| Compound | Space group | System | Functional | Remark | Result | experiment |
|---|---|---|---|---|---|---|
| rhombohedral tungsten disulfide | - | under biaxial strain of -2.25% in the (0001) plane | PBE+D3(BJ) | - | hole mass (harmonic mean over directions) 0.732 m_e; energy relative to the unstrained cell 17.69 meV/atom; mean in-plane stress, positive in tension -7.390 GPa | WS2 (single-layer 2H, P63/mmc): hole mass = 0.45 m_e (monolayer, doped, 85 K, ARPES) |
| Cs2MgS2O6 | R-3m | - | DFT (PBEsol) | doubtful | hole mass (harmonic mean over directions) 5.138 m_e | - |
| calcium sulfate | F-43m | - | DFT (PBEsol) | without LO-TO splitting | highest zone-center phonon frequency 1081 cm⁻¹ | CaSO4 (Cmcm): highest zone-centre phonon = 1160 cm⁻¹ (Raman) |
| HfTi6C7 | R-3m | at 8 GPa | DFT (PBE) | - | density of states within about 0.4 eV of the Fermi level 0.160 states/eV per atom | - |
| Mg2SnGeO4 | Cm | [100] axis strained uniaxially by -2% | DFT-LDA | - | mean electron effective mass 2.13 electron masses | - |
| HfSiC2 | P6_3mc | - | DFT (PBE) | - | hole mass (harmonic mean over directions) 0.440 m_e | - |
| Ag2GeS3 | Cmc2_1 | - | rSCAN | - | mean electron effective mass 0.17 electron masses | - |
| CuPF4 | Cmmm | under an applied pressure of 12 GPa | PBE+D4 | - | net magnetic moment 0.04 μB per atom | - |
| ScIn3O6 | R3 | - | DFT (PBE) | - | shear modulus (Hill average) 62.05 GPa; Young's modulus (Hill average) 163.8 GPa; elastic constant C11 262.3 GPa; elastic constant C12 134.0 GPa; elastic constant C13 98.74 GPa | - |
| SrPbNb2O6 | P4/mmm | uniaxially strained by +2% along [001], zero transverse strain | DFT (PBE) | - | density of states within about 0.2 eV of the Fermi level 0.330 states/eV per atom; energy relative to the unstrained cell 4.124 meV/atom; uniaxial stress, positive in tension 5.413 GPa | - |
| CsMnInF6 | Imma | - | PBE+U | - | formation energy -2.98 eV per atom | - |
| Sn3GeSi2N8 | Pm | under biaxial strain of -0.75% in the (100) plane | DFT (PBEsol) | doubtful | hole mass (harmonic mean over directions) 1.513 m_e | - |
| GdScO3 | Pnma | -3% uniaxial strain along [100] | PET-OMat-S (machine-learned potential) | - | energy relative to the unstrained cell 8.405 meV/atom; uniaxial stress, positive in tension -6.904 GPa | - |
| InAg3Li4S4 | P-43m | - | DFT-LDA | - | volume 18.0 Å³ per atom | - |
| perovskite RbMnF3 | Pm-3m | - | DFT (PBEsol) | not the ground state | formation energy -2.47 eV per atom | - |
| beta-MnO2 | P42/mnm | at 5 GPa | DFT (PBE) | - | volume 9.4 Å³ per atom | MnO2 (P42/mnm) at ambient pressure: volume = 9.24 Å³/atom (diffraction) |
| ordered W0.5Mo0.5O3 | P4/mmm | - | PET-OMat-S (machine-learned potential) | - | volume 14.1 Å³ per atom | - |
| HfTiSO | P3m1 | - | SevenNet-0 (machine-learned potential) | - | elastic constant C44 30.72 GPa; Poisson's ratio (Hill average) 0.296; longitudinal speed of sound in a polycrystal 4.428 km/s; transverse speed of sound in a polycrystal 2.382 km/s; elastic Debye temperature 330.5 K | - |
| Ag2InGaS4 | I-4 | [001] axis strained uniaxially by -2.4% | PBE+D3(BJ) | - | energy relative to the unstrained cell 0.970 meV/atom; uniaxial stress, positive in tension -0.568 GPa | - |
| GeSi13 | Cm | under biaxial strain of -3% in the (001) plane | GFN1-xTB (tight binding) | doubtful: the gap is so narrow that the bands may be crossed or inverted | computed band gap 0.05 eV | - |
| Cu3Au-type HfIr3 | - | - | r2SCAN meta-GGA | - | lowest optical phonon at the zone centre (negative if imaginary) 133.3 cm⁻¹ | - |
| NbPt2S2Te4 | P3m1 | under biaxial strain of -1% in the (0001) plane | DFT-LDA | - | density of states within about 0.2 eV of the Fermi level 0.558 states/eV per atom | - |
| Ti4MoAl3 | Cm | under biaxial strain of -3% in the (100) plane | DFT (PBEsol) | - | energy relative to the unstrained cell 18.74 meV/atom; mean in-plane stress, positive in tension -4.493 GPa | - |
| Pb2WO5 | C2/m | - | LAK | - | volume 18.1 Å³ per atom | - |
| ScInGa2O6 | P-3m1 | - | DFT (PBE) | - | formation energy -2.16 eV per atom | - |
| potarite (PdHg) | P4/mmm | - | optB88-vdW | - | resistivity times mean free path, ρλ (in the basal plane) 14.66 10⁻¹⁶ Ω m²; resistivity times mean free path, ρλ (along c) 9.222 10⁻¹⁶ Ω m² | - |
| Li2MgSn | Fm-3m | using the Li2MgPb cell parameters | DFT (PBEsol) | without LO-TO splitting | highest zone-center phonon frequency 336 cm⁻¹ | - |
| B4 zinc oxide | - | uniaxially strained by +3% along [0001], zero transverse strain | GW (G0W0 from PBE) | - | computed smallest direct gap 1.870 eV | unstrained ZnO (wurtzite, P63mc): band gap = 3.2 eV |
| BiI | P63/mmc | - | PBE+D3(BJ) | - | density of states within about 0.2 eV of the Fermi level 1.113 states/eV per atom; mean Fermi velocity 4.657 10⁵ m/s; energy relative to the C2/m structure 751.4 meV/atom | - |
| Sn3Ge13 | P3m1 | - | PET-OMat-S (machine-learned potential) | - | formation energy 0.04 eV per atom | - |
| H4NBr phase IV | - | - | r²SCAN+rVV10 | - | Poisson's ratio (Hill average) 0.265; longitudinal speed of sound in a polycrystal 4.069 km/s; transverse speed of sound in a polycrystal 2.300 km/s; elastic Debye temperature 347.9 K | H4NBr (CsCl type, Pm-3m): Debye temperature = 164 K (298 K, diffraction, X-ray Debye-Waller factors) |
| TaWO4 | Cmmm | - | DFT (PBEsol) | doubtful: it includes the strain energy of another functional's geometry | formation energy -2.26 eV per atom | - |